formula & space group & system & method & remark & result & measured \\
\hline
cubic InNi$_{4}$Se$_{8}$ & F$\bar{4}$3m & - & r2SCAN & - & rigidity modulus 23.8 GPa; tensile modulus 63.0 GPa; Poisson's ratio σ 0.33; ρ 5.88 g/cm³; incompressibility K 60.5 GPa; universal anisotropic index 0.97 & - \\
CuAu-type BiLi & - & - & r2SCAN & metallic, and in good metals electrons carry most of the heat & Pugh's ductility index (B/G) 3.55; longitudinal sound velocity v$_{L}$ 2.63 km s⁻¹; shear wave velocity 1.19 km s⁻¹; Debye velocity 1.34 km s⁻¹; θ$_{D}$ 139 K; κ$_{L}$,min 0.34 W/(m K) & Debye temperature 133 K (calorimetric, T^3 term of low-temperature heat capacity in 1 kOe) \\
cubic Co$_{2}$HgS$_{4}$ & Fd$\bar{3}$m & - & r2SCAN+SOC & - & spin-orbit splitting energy Δ$_{0}$ of the valence band 0.13 eV; valence-band spin splitting 0.00 meV; valence-band spin-splitting coefficient α 0.00 eV Å; spin splitting of the conduction band 0.00 meV; conduction band spin splitting parameter α$_{c}$ 0.00 eV Å & - \\
tetragonal Al$_{4}$IrYSi$_{2}$ & P4/mmm & Mössbauer signal from 193Ir nuclei & r2SCAN & - & Ir isomer shift relative to Ir metal 1.17 mm/s & - \\